Computed values

[hybrid DFT (HSE06)] Ca2TaNO3 (Cmcm) (remark: without LO-TO splitting): top optical phonon = 1039 cm⁻¹
[rVV10] Zn3InAlS6 (R3m) (remark: without LO-TO splitting): top optical phonon = 397 cm⁻¹
[PET-OMat-S (machine-learned potential)] orthorhombic In₄GaAs₅ (No. 44) (remark: without LO-TO splitting): top optical phonon = 228 cm⁻¹ [experimental value: In0.8Ga0.2As (alloy, F-43m): highest zone-centre phonon 250 cm⁻¹ (far-infrared reflectivity)]
[SevenNet-l3i5 (machine-learned potential)] ScInN2 (P-4m2) (remark: without LO-TO splitting): top optical phonon = 566 cm⁻¹
[hybrid DFT (HSE06)] NiSi (Pmmn) (remark: without LO-TO splitting): top optical phonon = 419 cm⁻¹ [experimental value: NiSi (Pnma): highest zone-centre phonon 398 cm⁻¹ (film, Raman scattering at room temperature)]
[DFT (r2SCAN)] trigonal CsCaSbCl₆ (No. 149) (remark: without LO-TO splitting): top optical phonon = 258 cm⁻¹
[MACE-MPA-0 (machine-learned potential)] orthorhombic CrNbC₂ (No. 25) (remark: without LO-TO splitting): top optical phonon = 554 cm⁻¹
[DFT (r2SCAN)] tetragonal Nb₂Hf₂GeSi (No. 99) (remark: without LO-TO splitting): top optical phonon = 372 cm⁻¹
[DFT (PBEsol)] trigonal In₂GaAs₃ (No. 156) (remark: without LO-TO splitting): top optical phonon = 252 cm⁻¹
[PET-OMat-S+D3(BJ) (machine-learned potential)] rhombohedral Na₂InRhCl₆ (No. 146), same cell size and shape as Na₂LiRhCl₆ (remark: without LO-TO splitting): top optical phonon = 266 cm⁻¹
[DFT (PBEsol)] tetragonal Ta₃W₂Ru (No. 123) (remark: without LO-TO splitting): top optical phonon = 218 cm⁻¹
[DFT (r2SCAN)] orthorhombic InGa₃SbAs₃ (No. 38), at 0.5 GPa (remark: without LO-TO splitting): top optical phonon = 254 cm⁻¹
[PET-MAD-S 1.6+D3(BJ) (machine-learned potential)] SNF (P-421c), at 2 GPa (remark: without LO-TO splitting): top optical phonon = 1160 cm⁻¹
[DFT (PBEsol)] Li5Ni (P-62m), on the lattice of Li5Pd (remark: without LO-TO splitting): top optical phonon = 425 cm⁻¹
[DFT (PBEsol)] cubic BTaO₄ (No. 216) (remark: without LO-TO splitting): top optical phonon = 1144 cm⁻¹
[DFT (PBEsol)] rhombohedral PdRuF₆ (No. 148), +0.5% equibiaxial strain in (0001) (remark: without LO-TO splitting): top optical phonon = 553 cm⁻¹
[DFT (PBEsol)] tetragonal Si₃CGe₂ (No. 119), under uniaxial strain of -3.6% in the [110] direction, other dimensions fixed (remark: without LO-TO splitting): top optical phonon = 593 cm⁻¹
[DFT (PBEsol)] orthorhombic CsRb₃Sr₂Ca₂As₄ (No. 42), at 0.5 GPa (remark: without LO-TO splitting): top optical phonon = 208 cm⁻¹
[hybrid DFT (HSE06)] tetragonal Rh₅Ag (No. 123), at 4 GPa (remark: without LO-TO splitting): top optical phonon = 249 cm⁻¹
[MEAM (force field)] Co3NiMn4 (Im-3m) (remark: without LO-TO splitting): top optical phonon = 282 cm⁻¹
[DFT (PBEsol)] orthorhombic Ca₄SSe₃ (No. 65), -3.6% equibiaxial strain in (001) (remark: without LO-TO splitting): top optical phonon = 281 cm⁻¹
[DFT (r2SCAN)] tetragonal CaIrMnSi₂ (No. 119) (remark: without LO-TO splitting): top optical phonon = 392 cm⁻¹
[HSE06+D3(BJ)] Al4TeSeS2 (R3m), at 1 GPa (remark: without LO-TO splitting): top optical phonon = 492 cm⁻¹
[hybrid DFT (HSE06)] cubic W₆RhNi (No. 200) (remark: without LO-TO splitting): top optical phonon = 259 cm⁻¹